Simulation summary

fluorite-type PtAl2 in Fm-3m by PET-MAD-S 1.6 (machine-learned potential) -> volume per atom 17.2 Å^3/atom; vs measured: volume 17.20 Å³/atom (diffraction)
tin(IV) sulfide in No. 194 by r²SCAN+D3(BJ) (remark: doubtful: the gap is so narrow that the bands may be crossed or inverted) -> calculated E_g (direct) 0.312 eV; vs measured: SnS2 (CdI2 type, P-3m1): smallest direct gap 2.88 eV (single crystal, forbidden direct transitions, optical absorption)
RuCoNi2 in No. 9, -2.4% uniaxial strain parallel to [100] by SevenNet-l3i5 (machine-learned potential) -> volume per atom 11.4 Å^3/atom
Zn2SeTe in No. 156, under biaxial strain of +1.5% in the (11-20) plane by Stillinger-Weber (force field) -> volume per atom 26.1 Å^3/atom
hafnium orthosilicate in No. 65, under biaxial strain of -3% in the (001) plane by PET-OMAD-S (machine-learned potential) (remark: without LO-TO splitting) -> highest optical phonon frequency at Γ 915 1/cm; vs measured: unstrained HfSiO4 (I41/amd): highest zone-centre phonon 1022 cm⁻¹ (powder, Raman spectroscopy)
CdZnTe2 in No. 156 by LDA -> calculated E_g (direct) 0.705 eV
hexagonal chromium disilicide, -2.25% (0001) biaxial strain, out-of-plane dimension fixed by LDA -> strain energy per atom 20.20 meV/atom, average in-plane stress (tensile positive) -13.57 GPa
LiCoO2 in P4/mmm by rSCAN -> net magnetic moment μ 0.76 μ_B/atom